First-principles data

3R-AgNiO2 [R-3m] by PBE => electronic DOS in a window of about ±0.2 eV centered on the Fermi energy 0.486 states/eV per atom, mean carrier speed at the Fermi energy 2.328 10⁵ m/s, spin polarisation near the Fermi level 86.05 %, highest spin moment of any atom 0.782 μ_B; vs experiment: AgNiO2 (2H delafossite, charge-ordered tripled cell, P6322): ordered moment 1.552 μB (for Ni, 4 K, neutron powder diffraction)
ZrAl3-type Pd3Tl, +1.5% biaxial strain in the (110) plane by PBE (remark: doubtful) => electronic DOS in a window of about ±0.2 eV centered on the Fermi energy 0.355 states/eV per atom
Sr2ZrRuO6 [I4/m], +3.6% uniaxial strain along [100], other dimensions held by AM05 => electronic DOS in a window of about ±0.2 eV centered on the Fermi energy 0.288 states/eV per atom, spin polarisation near the Fermi level -79.68 %, highest spin moment of any atom 1.302 μ_B
iron monosulfide [P6_3mc] by LDA (VWN) (remark: doubtful) => electronic DOS in a window of about ±0.2 eV centered on the Fermi energy 1.046 states/eV per atom, mean carrier speed at the Fermi energy 2.667 10⁵ m/s
rock-salt HfC [Fm-3m], +2.25% shear strain between [001] and [110] by LDA => electronic DOS in a window of about ±0.2 eV centered on the Fermi energy 0.144 states/eV per atom, strain energy 3.317 meV per atom, shear stress σ_s 4.024 GPa
InGa2Sb2As [P3m1], -0.5% biaxial strain in the (11-20) plane by PBE => electronic DOS in a window of about ±0.2 eV centered on the Fermi energy 0.067 states/eV per atom
HfNiGe [P4/nmm] by TPSS => electronic DOS in a window of about ±0.2 eV centered on the Fermi energy 0.449 states/eV per atom
LuYTi2O6 [P4/mmm], on the lattice of LuYAl2O6 by PBEsol => electronic DOS in a window of about ±0.2 eV centered on the Fermi energy 0.308 states/eV per atom
Mg2ScPO2 [I4/mmm], at 16 GPa by LDA => electronic DOS in a window of about ±0.2 eV centered on the Fermi energy 0.019 states/eV per atom
CoAg [P3m1], spins alternating (11-20) planes by PBEsol => electronic DOS in a window of about ±0.2 eV centered on the Fermi energy 1.371 states/eV per atom, highest spin moment of any atom 1.381 μ_B, energy difference ΔE relative to the calculation started from ferromagnetic (FM) order 236.7 meV per Co atom
AlSb [Cm], started as P1 by LDA => electronic DOS in a window of about ±0.2 eV centered on the Fermi energy 0.480 states/eV per atom
SnTa4C3Ge2 [P3m1] by PBEsol => electronic DOS in a window of about ±0.2 eV centered on the Fermi energy 0.500 states/eV per atom
germanium(II) sulfide [F-43m] by rVV10 (remark: doubtful) => electronic DOS in a window of about ±0.2 eV centered on the Fermi energy 0.122 states/eV per atom
TaNb2N3 [P-6m2], +2.25% biaxial strain in the (0001) plane by LDA => electronic DOS in a window of about ±0.2 eV centered on the Fermi energy 0.118 states/eV per atom, strain energy 25.93 meV per atom, mean in-plane stress σ_∥ (positive = tensile) 16.89 GPa
Pt3NiSi4 [Pm], +2% biaxial strain in the (010) plane by AM05 => electronic DOS in a window of about ±0.2 eV centered on the Fermi energy 0.302 states/eV per atom
W2As3 [C2/m], +1.6% uniaxial strain along [100], other dimensions held by r2SCAN+rVV10 => electronic DOS in a window of about ±0.2 eV centered on the Fermi energy 0.351 states/eV per atom
Pt2GeSi [P4/mmm], on the lattice of Ni2GeSi by PBE => electronic DOS in a window of about ±0.2 eV centered on the Fermi energy 0.341 states/eV per atom, mean carrier speed at the Fermi energy 8.624 10⁵ m/s
Sr2ZrNbO6 [P4/mmm] by PBE => electronic DOS in a window of about ±0.2 eV centered on the Fermi energy 0.219 states/eV per atom
NaMoO2 [R-3m], +1.2% biaxial strain in the (0001) plane by WC => electronic DOS in a window of about ±0.2 eV centered on the Fermi energy 0.282 states/eV per atom, mean carrier speed at the Fermi energy 6.147 10⁵ m/s
AgAlOSe [Pmm2], at 2 GPa by PBE (remark: doubtful) => electronic DOS in a window of about ±0.2 eV centered on the Fermi energy 0.307 states/eV per atom
PbGeS2Se2, 2D sheet, on the lattice of SnGeS2Se2 by PBE+D3(BJ) => electronic DOS in a window of about ±0.2 eV centered on the Fermi energy 0.296 states/eV per atom
TaCrP2 [P3m1] by PBE => electronic DOS in a window of about ±0.2 eV centered on the Fermi energy 0.714 states/eV per atom, mean carrier speed at the Fermi energy 1.747 10⁵ m/s, spin polarisation near the Fermi level 46.35 %, highest spin moment of any atom 1.709 μ_B
MgIn3 [I4/mmm] by MS2 => electronic DOS in a window of about ±0.2 eV centered on the Fermi energy 0.428 states/eV per atom, mean carrier speed at the Fermi energy 12.37 10⁵ m/s
CoNi2Si6 [P-3m1] by TPSS => electronic DOS in a window of about ±0.2 eV centered on the Fermi energy 0.196 states/eV per atom
PdNi3Si2 [P-3m1] by r2SCAN => electronic DOS in a window of about ±0.2 eV centered on the Fermi energy 0.525 states/eV per atom
Ge4SnC3 [P3m1], +0.5% biaxial strain in the (0001) plane by GFN1-xTB (tight binding) => electronic DOS in a window of about ±0.2 eV centered on the Fermi energy 0.129 states/eV per atom, strain energy 0.464 meV per atom, mean in-plane stress σ_∥ (positive = tensile) 1.025 GPa
P5I2 [R-3m] by PBE+D3(BJ) => electronic DOS in a window of about ±0.2 eV centered on the Fermi energy 0.333 states/eV per atom
alpha-tungsten silicide, -0.75% uniaxial strain along [100] by PBE => electronic DOS in a window of about ±0.2 eV centered on the Fermi energy 0.092 states/eV per atom, strain energy 0.920 meV per atom, σ_uniaxial (tensile > 0) -2.871 GPa
NbSnS3Se [P3m1] by LDA => electronic DOS in a window of about ±0.2 eV centered on the Fermi energy 0.419 states/eV per atom
AuAlI4 [R-3m] by LDA => electronic DOS in a window of about ±0.2 eV centered on the Fermi energy 0.823 states/eV per atom
MoGeSi [I4mm] by LDA => electronic DOS in a window of about ±0.2 eV centered on the Fermi energy 0.153 states/eV per atom, mean carrier speed at the Fermi energy 4.197 10⁵ m/s
Ti2AlC MAX phase, at 9 GPa by PBE => electronic DOS in a window of about ±0.2 eV centered on the Fermi energy 0.345 states/eV per atom